At the PBEsol+U level, Cu3VSe4 (space group P-43m) shows a calculated smallest direct gap of 1.399 eV.
At the DFT (PBE) level, ZnSiN2 (space group #156) (uniaxial strain ε = +0.5% along [0001]) shows a calculated smallest direct gap of 0.673 eV.
At the r2SCAN meta-GGA level, SnHfZnMgO6 (space group #146) (+2.4% strain along the [0001] axis, no transverse cell relaxation) shows a calculated smallest direct gap of 3.803 eV.
At the HSE06@PBE level, SnCdO2 (space group P21/m) (on the lattice of SnZnO2) shows a calculated smallest direct gap of 1.540 eV.
At the r2SCAN+D4 level, Al4TeSe2S (space group #160) shows a calculated smallest direct gap of 1.910 eV.
At the HSE06 hybrid DFT level, Li3SbS4 (space group #217) shows a calculated smallest direct gap of 2.986 eV.
At the DFT (PBEsol) level, HgF2 (space group #225) shows a calculated smallest direct gap of 0.787 eV.
At the r2SCAN+rVV10 level, TiHfS4 (space group #164) (+2.4% strain along the [0001] axis, no transverse cell relaxation) shows a calculated smallest direct gap of 0.781 eV.
According to B3LYP, Au5HCl4 (space group #139) (under an applied pressure of 4.5 GPa) has a calculated smallest direct gap of 1.407 eV.
At the HSE06@PBE level, ZrHf4S2Se8 (space group #164) (under an applied pressure of 1.5 GPa) shows a calculated smallest direct gap of 2.046 eV.
At the DFT (PBEsol) level, Ga5P3As2 (space group #8) shows a calculated smallest direct gap of 1.195 eV. In experiments on GaP0.6As0.4 (alloy, F-43m), the smallest direct gap is 2.16 eV (polycrystal, 1e+17 carriers per cm³, 300 K, electroreflectance).
At the DFT (PBE) level, K3S2O (space group P3) shows a calculated smallest direct gap of 1.559 eV.
At the PBE0@PBE level, HgBaF4 (space group #166) (under an applied pressure of 8 GPa) shows a calculated smallest direct gap of 5.423 eV.
At the PBE+D3(BJ) level, ZnMgO2 (space group #156) ((0001) in-plane biaxial strain of +2.4%, no out-of-plane cell relaxation) shows a calculated smallest direct gap of 1.691 eV. In the lab, ZnMgO2 (alloy, P63mc) shows a band gap of 4.5 eV (film).
At the DFT-LDA level, AlInN2 (space group #156) (under biaxial strain of +4.5% in the (0001) plane) shows a calculated smallest direct gap of 0.818 eV. Experimentally, Al0.5In0.5N (alloy, wurtzite, P63mc) has an optical gap of 2.56 eV (film, sputtered on sapphire, degenerate n-type 10^20-10^21 cm-3, Burstein-Moss shifted).
According to r2SCAN meta-GGA, an atomically thin sheet of Sn2HfS3Se3 has a calculated smallest direct gap of 1.253 eV.
According to WC, Al3AsSb2 (space group #156) has a calculated smallest direct gap of 0.301 eV.
At the DFT-LDA level, B1 PbTe (under biaxial strain of -0.5% in the (001) plane) shows a calculated smallest direct gap of 0.535 eV. Experimentally, unstrained PbTe (rocksalt, Fm-3m) has a smallest direct gap of 0.32 eV (300 K).
According to HSE06 hybrid DFT, SnGeSeTe (space group P4mm) (remark: doubtful: the step to a band edge, which was taken from another method's bands, may not hold here) has a calculated smallest direct gap of 0.279 eV.
According to DFT (PBEsol), Al2YLaO6 (space group #155) (under biaxial strain of +2.4% in the (0001) plane) has a calculated smallest direct gap of 4.498 eV.
According to GW (G₀W₀@PBE), GaInSe2 (space group #187) has a calculated smallest direct gap of 1.039 eV.
According to DFT (PBE), HfO2 (space group Pca21) (-0.5% uniaxial strain along [100]) has a calculated smallest direct gap of 4.585 eV. Measurements on unstrained HfO2 (phase not stated) find a smallest direct gap of 5.9 eV.
According to GLLB-SC, GeSi3O8 (space group Pmmm) (+0.8% biaxial strain in the (001) plane) has a calculated smallest direct gap of 6.228 eV.
According to GW (G₀W₀@PBE), tetragonal perovskite TiBaO3 (uniaxial strain ε = -2.4% along [110]) has a calculated smallest direct gap of 3.792 eV. In the lab, unstrained TiBaO3 (tetragonal, P4mm) shows a smallest direct gap of 3.13 eV (single crystal, 298 K, from k^2 extrapolation, optical absorption edge).